Computed values

Formula & Space group & Case & Method & Remark & Result & experiment \\
\hline
In6WSSe4 & - & 2D form & PBE+D3(BJ) & - & mean distance to the closest neighbouring atom 2.618 Å; a-axis length 3.634 Å; unit cell dimension b 11.66 Å; average distance from the W site to its 3 nearest neighbors 2.642 Å & - \\
Ba2HfPbO6 & P4/mmm & - & PBEsol & - & cell volume per atom 14.9 Å³/atom & - \\
Fe2Co3Pt & Cmmm & - & PET-OMat-S (machine-learned potential) & - & cell volume per atom 12.2 Å³/atom & - \\
Sr2ScNbO6 & P4/mmm & - & HSE06 & - & calculated minimum direct energy gap 2.132 eV & - \\
MoSTe & - & 2D form, uniaxial ε = -2% along the shortest lattice translation & PBE & doubtful & electron affinity 4.85 eV & - \\
AgMoO3 & Pm-3m & - & MACE-MPA-0 (machine-learned potential) & - & isotropic shear modulus μ (Hill approximation) 57.32 GPa; Young's modulus (Voigt–Reuss–Hill average) 154.8 GPa; C11 265.4 GPa; C12 125.9 GPa; C44 50.26 GPa & - \\
simple cubic Bi & - & - & PBEsol & - & cell volume per atom 33.5 Å³/atom & Bi (R-3m): volume = 35.39 Å³/atom (diffraction) \\
W2MoO9 & Cmmm & - & PET-OMAD-S (machine-learned potential) & - & softest optical mode frequency at q = 0 (negative if unstable) -305.8 cm⁻¹ & - \\
VRu3B4 & P63/m & - & PBE & - & a-axis length 7.263 Å; unit-cell edge length c 3.516 Å & - \\
Ti2N2S & Cmc2_1 & at 8 GPa & LDA & - & cell volume per atom 13.5 Å³/atom & - \\
YPt2InP & P4/nmm & at 5 GPa & PET-OMAD-S (machine-learned potential) & - & cell volume per atom 18.5 Å³/atom & - \\
HfSn2GeO8 & Cm & - & LDA & doubtful: it includes the strain energy of another functional's geometry & formation enthalpy -2.35 eV atom⁻¹ & - \\
rock-salt ZnO & Fm-3m & - & WC & - & electron effective mass 0.18 m_0 & ZnO (phase not stated): electron mass = 0.24 m_e (single crystal, bare mass, above LO phonon frequency, Faraday effect) \\
MnCoPb & F-43m & - & MACE-MPA-0 (machine-learned potential) & - & formation enthalpy 0.76 eV atom⁻¹ & - \\
AgAuTe & Cmcm & - & SevenNet-0 (machine-learned potential) & - & formation enthalpy -0.02 eV atom⁻¹ & - \\
Y3Mn8C6 & Fmmm & - & PBE & - & formation enthalpy -0.17 eV atom⁻¹ & - \\
In3ScAl2N6 & P31m & - & PET-MAD-S 1.6 (machine-learned potential) & without LO-TO splitting & highest optical phonon frequency at Γ 696 cm⁻¹ & - \\
Pt3Li & Pm-3m & - & rVV10 & - & cell volume per atom 15.0 Å³/atom & - \\
Sn4SeS3 & Pm-3m & - & PBEsol & - & formation enthalpy -0.44 eV atom⁻¹ & - \\
CdCl2 & R-3m & - & optB88-vdW & - & softest optical mode frequency at q = 0 (negative if unstable) 129.5 cm⁻¹ & - \\
FeCoNi & Imm2 & - & PET-OMat-S (machine-learned potential) & without LO-TO splitting & highest optical phonon frequency at Γ 255 cm⁻¹ & - \\
RuRh & P3m1 & - & MACE-MPA-0 (machine-learned potential) & - & cell volume per atom 13.9 Å³/atom & - \\
Sc3YIn2N6 & C2/m & - & LDA & - & calculated band gap E_g 0.56 eV & - \\
ZrMoN2 & P4/mmm & in the ZrTiN2 lattice & MS2 & - & density of electronic states g(E) within roughly 0.2 eV on either side of the Fermi level 0.626 states/eV per atom; ⟨v_F⟩ 5.075 10⁵ m/s & - \\